Simulation summary

Ba2P7Cl (#11); DFT-HSE06; atomic volume 26 Å³ per atom; vs experiment: volume 25.27 Å³/atom (diffraction)
α-K2CO3; DFT-HSE06; calculated smallest valence-to-conduction band separation at the same k-point 5.30 eV